Computed values

## NbVF₆ (space group P1̄, triclinic)
r2SCAN+U+rVV10 results
average volume per atom: 13.4 Å³ per atom

## Ta₆Nb₄W₂Au₃ (space group Cmmm, orthorhombic)
r²SCAN results
average volume per atom: 17.6 Å³ per atom

## NaSbN₂ (space group I4̄2d, tetragonal)
r²SCAN results
average volume per atom: 15.4 Å³ per atom

## K₂SnBr₆ (space group P2₁, monoclinic)
GGA-PBEsol results
average volume per atom: 34.1 Å³ per atom

## ZrAl₂Si (space group I4/mmm, tetragonal)
r²SCAN results
average volume per atom: 16.7 Å³ per atom

## ScMnC2 (space group P63/mmc), no spin
r²SCAN results
average volume per atom: 10.0 Å³ per atom

## Zr₂BiTe (space group P6̄m2, hexagonal)
r²SCAN results
average volume per atom: 25.4 Å³ per atom

## Pb₂SnF₆ (space group P1̄, triclinic)
GGA-PBE results
average volume per atom: 19.1 Å³ per atom

## CrTiF5 (space group C2/c)
r²SCAN results
average volume per atom: 13.8 Å³ per atom

## BeTiN₂ (space group P2₁/c, monoclinic)
r2SCANh results
average volume per atom: 9.2 Å³ per atom

## Cs2Hf2O5 (space group Fddd)
GGA-PBE results
average volume per atom: 21.7 Å³ per atom

## CsK₂Cu₂Cl₇ (space group Cmce, orthorhombic)
r2SCAN+rVV10 results
average volume per atom: 25.5 Å³ per atom

## LaMo₄C₄ (space group I4/m, tetragonal)
r²SCAN results
average volume per atom: 13.3 Å³ per atom

## Er₃NiGa₃Si₂ (space group P6̄2m, hexagonal)
r²SCAN results
average volume per atom: 18.1 Å³ per atom

## Fe5Ge3O12 (space group P1)
r2SCAN+U results
average volume per atom: 10.1 Å³ per atom

## spinel CdCr2O4 (space group Fd-3m)
r2SCAN+rVV10 results
average volume per atom: 11.3 Å³ per atom
experiment: volume 11.34 Å³/atom (diffraction)

## H3B7O9 (space group R3)
GGA-PBE results
average volume per atom: 26.6 Å³ per atom

## SrGa₃ (space group Cmcm, orthorhombic)
r2SCAN+rVV10 results
average volume per atom: 22.2 Å³ per atom

## SrScF5 (space group Immm)
r2SCAN+rVV10 results
average volume per atom: 17.3 Å³ per atom

## La₂ThAl₃ (space group P6₃/mmc, hexagonal)
r²SCAN results
average volume per atom: 27.0 Å³ per atom

## Dy(OH)3 (space group P63/m)
r²SCAN results
average volume per atom: 12.5 Å³ per atom

## Na2FeTeO6 (space group C2)
r2SCAN+U results
average volume per atom: 12.3 Å³ per atom

## NaPaF₆ (space group Fm3̄m, cubic)
r²SCAN results
average volume per atom: 20.9 Å³ per atom

## YMnSi (space group Pnma)
r²SCAN results
average volume per atom: 19.2 Å³ per atom

## Tl₂Ba₂O₃ (space group R3̄m, rhombohedral)
r2SCAN+rVV10 results
average volume per atom: 21.9 Å³ per atom

## Y₅Fe₂O₁₂ (space group C2/m, monoclinic)
r2SCAN+U results
average volume per atom: 12.7 Å³ per atom

## AgF₂ (space group Pbca, orthorhombic)
GGA-PBE results
average volume per atom: 15.4 Å³ per atom
experiment: volume 13.80 Å³/atom (diffraction)

## Sr₂RhOsO₆ (space group I4/m, tetragonal)
r²SCAN results
average volume per atom: 12.3 Å³ per atom

## Cs₂TlCoF₆ (space group Fm3̄m, cubic)
r2SCAN+U results
average volume per atom: 19.2 Å³ per atom

## SrV₈O₂₀ (space group P2, monoclinic)
HSE results
average volume per atom: 15.0 Å³ per atom

## high-pressure hexagonal Li₂CO₃
r²SCAN results
average volume per atom: 8.0 Å³ per atom
experiment: Li2CO3 (C2/c): volume 9.88 Å³/atom (diffraction)

## Ag₂MnTeO₆ (space group R3̄, rhombohedral)
GGA-PBE results
average volume per atom: 11.6 Å³ per atom